- trigonal ReMo3S5Se3 (space group P3m1), +1% uniaxial strain along [1-100]: PBE+D3(BJ) net magnetic moment μ 0.0 μB/atom
- hexagonal zinc(II) sulfide (space group P63/mmc): HSE06@PBE calculated band gap 1.4 eV; vs lab value: ZnS (F-43m): band gap = 3.7 eV (295 K, optical transmission)
- trigonal Ni-Pt-Cu compound NiPtCu (space group P3m1): GGA-PBEsol density of states within about 0.2 eV of the Fermi energy 1.183 states/eV per atom, mean Fermi velocity ⟨v_F⟩ 3.132 10⁵ m/s, degree of spin polarisation around E_F -61.46 %, maximum local spin moment 0.511 μB
- cubic TiHfBiLiO6 (space group F-43m), at 9 GPa: HSEsol calculated lowest direct band-gap energy E_dir 2.576 eV